How well do first-principles methods describe ε-FeSi?

### Highest zone-center phonon (calculated without LO-TO splitting)
| source | value | notes |
|---|---|---|
| HSE | 493.2 cm⁻¹ | calculated |
| r²SCAN | 488.8 cm⁻¹ | calculated |
| r2SCAN0 | 437 cm⁻¹ | calculated |
| CHGNet 0.3.0 (machine-learned potential) | 216.4 cm⁻¹ | calculated |
| PET-OMat, harmonic, on a structure that the potential relaxed and DFT didn't | 467 cm⁻¹ | calculated |
| SevenNet-0 (machine-learned potential) | 397.8 cm⁻¹ | calculated |
| OFR2 | 483 cm⁻¹ | calculated |
| DFT-LDA | 487 cm⁻¹ | calculated |
| r2SCAN+rVV10 | 463 cm⁻¹ | calculated |
| r2SCAN+D3 | 496 cm⁻¹ | calculated |
| GGA-PBEsol | 481.5 cm⁻¹ | calculated |
| revTPSS | 490 cm⁻¹ | calculated |
| PET-MAD-S 1.6+D3(BJ) (machine-learned potential) | 478.2 cm⁻¹ | calculated |
| GGA-PBE | 465.9 cm⁻¹ | calculated |
| measured | 466 cm⁻¹ | cubic, single crystal, 20 K, infrared reflectivity with Kramers-Kronig analysis |
| measured | 454 cm⁻¹ | cubic B20, single crystal, 4 K, far-infrared reflectivity |
| measured | 436 cm⁻¹ | cubic B20, Raman scattering |

### Debye temperature
| source | value | notes |
|---|---|---|
| r²SCAN | 684 K | calculated |
| DFT-LDA | 733 K | calculated |
| PET-OMat-S (machine-learned potential) | 692.9 K | calculated |
| r2SCAN+rVV10 | 689 K | calculated |
| rVV10 | 698 K | calculated |
| vdW-DF2 | 632 K | calculated |
| PET-MAD-S 1.6 (machine-learned potential) | 679.8 K | calculated |
| optB86b-vdW | 706 K | calculated |
| rev-vdW-DF2 | 703 K | calculated |
| HSE | 651 K | calculated |
| MS2 | 775 K | calculated |
| PBE0 | 665 K | calculated |
| GGA-PBEsol | 717.6 K | calculated |
| GGA-PBE | 695.6 K | calculated |
| measured | 680 K | single crystal, from elastic constants, from measured low-temperature elastic constants |
| measured | 520 K | - |

### Bulk modulus
| source | value | notes |
|---|---|---|
| GGA-PBE | 218.2 GPa | calculated |
| B3LYP | 136 GPa | calculated |
| OFR2 | 240 GPa | calculated |
| MACE-MPA-0 (machine-learned potential) | 185.6 GPa | calculated |
| HSE | 150 GPa | calculated |
| r²SCAN | 197 GPa | calculated |
| r2SCAN, Reuss's bound at 300 K | 184 GPa | calculated |
| DFT-LDA | 251 GPa | calculated |
| HSE06+D3 | 181 GPa | calculated |
| PBE0 | 157 GPa | calculated |
| GGA-PBEsol | 240.3 GPa | calculated |
| HSEsol | 173 GPa | calculated |
| rVV10 | 212 GPa | calculated |
| PBE+D3 | 238 GPa | calculated |
| measured | 184.7 GPa | B20, powder, 300 K, X-ray diffraction in diamond anvil cell |
| measured | 168 GPa | B20 cubic, 300 K, high-pressure powder XRD |
| measured | 176 GPa | B20, single crystal, single-crystal X-ray diffraction |

### Lattice thermal conductivity at 300 K
| source | value | notes |
|---|---|---|
| PET-MAD-S 1.6 (machine-learned potential) | 16.65 W/(m K) | calculated |
| Boltzmann equation in r2SCAN | 28.43 W/(m K) | calculated |
| Boltzmann equation in the hybrid HSE06, by the Boltzmann equation in HSE06 | 34.11 W/(m K) | calculated |
| r²SCAN | 27.61 W/(m K) | calculated |
| PET-OMAD-S (machine-learned potential) | 15.44 W/(m K) | calculated |
| GGA-PBEsol | 23.46 W/(m K) | calculated |
| Boltzmann equation in PBEsol | 23.44 W/(m K) | calculated |
| measured | 10 W/(m K) | thermal conductivity, 298 K |
| measured | 10.1 W/(m K) | thermal conductivity, 293 K |

### C11
| source | value | notes |
|---|---|---|
| AM05 | 436 GPa | calculated |
| PET-OMAD-S (machine-learned potential) | 367.7 GPa | calculated |
| r2SCAN+rVV10 | 377 GPa | calculated |
| GGA-PBE | 382.1 GPa | calculated |
| PET-OMat-S (machine-learned potential) | 380 GPa | calculated |
| DFT-LDA | 438 GPa | calculated |
| r²SCAN | 371 GPa | calculated |
| HSE06+D3 | 362 GPa | calculated |
| rev-vdW-DF2 | 386 GPa | calculated |
| PBE0 | 308 GPa | calculated |
| PBE+D3 | 427 GPa | calculated |
| revTPSS | 451 GPa | calculated |
| GGA-PBEsol | 417.6 GPa | calculated |
| HSE | 295 GPa | calculated |
| measured | 346.3 GPa | single crystal, 6.5 K, ultrasonic pulse-echo |

### Direct gap
| source | value | notes |
|---|---|---|
| GW (G₀W₀@PBE) | 0.30 eV | calculated |
| MS-B86bl | 0.44 eV | calculated |
| M06-SX | 2.07 eV | calculated |
| GW (G₀W₀@PBEsol) | 0.27 eV | calculated |
| mBJ | 0.39 eV | calculated |
| r²SCAN | 0.33 eV | calculated |
| r2SCANh | 0.38 eV | calculated |
| GGA-PBE | 0.18 eV | calculated |
| HSE | 1.52 eV | calculated |
| AK13 | 0.32 eV | calculated |
| PBE0 | 1.97 eV | calculated |
| rSCAN | 0.32 eV | calculated |
| DFT-LDA | 0.15 eV | calculated |
| rev-vdW-DF2 | 0.18 eV | calculated |
| measured | 0.07 eV | smallest direct gap, cubic FeSi (B20), single crystal, 7 K, spectroscopic ellipsometry |
| measured | 0.08 eV | smallest direct gap, single crystal, 4.2 K, infrared reflectivity and THz spectroscopy |

### Static dielectric constant
| source | value | notes |
|---|---|---|
| r2SCAN+D4, with PBEsol+U's ε∞ | 56.6 | calculated |
| r2SCAN+D3 | 47.7 | calculated |
| measured | 300 | single crystal, 20 K, infrared reflectivity with Kramers-Kronig analysis |

### Thermal expansion at 300 K
| source | value | notes |
|---|---|---|
| r2SCAN, quasi-harmonic to first order | 8.38 10⁻⁶/K | calculated |
| r²SCAN | 8.4 10⁻⁶/K | calculated |
| PET-OMAD-S (machine-learned potential) | 7.883 10⁻⁶/K | calculated |
| PBEsol, quasi-harmonic to first order | 7.4 10⁻⁶/K | calculated |
| GGA-PBEsol | 6.909 10⁻⁶/K | calculated |
| measured | 13 10⁻⁶/K | 298 K |
| measured | 12.7 10⁻⁶/K | 293 to 1343 K |

### Formation energy
| source | value | notes |
|---|---|---|
| vdW-DF | -0.26 eV/atom | calculated |
| DFT-LDA | -0.712 eV/atom | calculated |
| GGA-PBEsol | -0.625 eV/atom | calculated |
| PBE0 | -0.121 eV/atom | calculated |
| BEEF-vdW, with its ensemble's spread | -0.437 eV/atom | calculated |
| MS2 | -0.388 eV/atom | calculated |
| r²SCAN | -0.277 eV/atom | calculated |
| RPBE | -0.452 eV/atom | calculated |
| LAK | 0.003 eV/atom | calculated |
| OFR2 | -0.442 eV/atom | calculated |
| HSE | -0.104 eV/atom | calculated |
| r2SCAN+rVV10 | -0.304 eV/atom | calculated |
| GGA-PBE | -0.51 eV/atom | calculated |
| revPBE | -0.462 eV/atom | calculated |
| measured | -76.9 kJ/mol, or -0.399 eV/atom | formation enthalpy, 298 K |

### C12
| source | value | notes |
|---|---|---|
| GGA-PBE | 137.3 GPa | calculated |
| optB86b-vdW | 138 GPa | calculated |
| DFT-LDA | 158 GPa | calculated |
| HSE | 77.4 GPa | calculated |
| PBE0 | 81.1 GPa | calculated |
| AM05 | 149 GPa | calculated |
| rVV10 | 129 GPa | calculated |
| revTPSS | 145 GPa | calculated |
| CHGNet 0.3.0 (machine-learned potential) | 84.49 GPa | calculated |
| r²SCAN | 114 GPa | calculated |
| LAK | 138.8 GPa | calculated |
| GGA-PBEsol | 150.4 GPa | calculated |
| BLYP | 116 GPa | calculated |
| revPBE | 130 GPa | calculated |
| measured | 112.9 GPa | single crystal, 292.8 K, ultrasonic pulse-echo |
| measured | 113 GPa | single crystal, 300 K |